compound; space group; system; theory; transverse elastic wave velocity in the polycrystal [km s⁻¹]; Debye characteristic temperature from elastic data [K]; experiment
SrRuTeO6; P-31m, no. 162; -; MACE-MPA-0+D3(BJ) (machine-learned potential); 2.482; 336.0; -
Y3ZnGa2; I4/mmm, no. 139; I4/mmm ordered phase, 67% dissimilar pairs; PET-MAD-S 1.6 (machine-learned potential); 2.303; 270.3; -
C6N4; Pm-3m, no. 221; -; rVV10; 10.05; 1749; -
YCu; Cmcm, no. 63; -; DFT (PBEsol); 1.749; 214.0; YCu (Pnma): Debye temperature 260 K (calorimetric, calorimetry 2-80 K)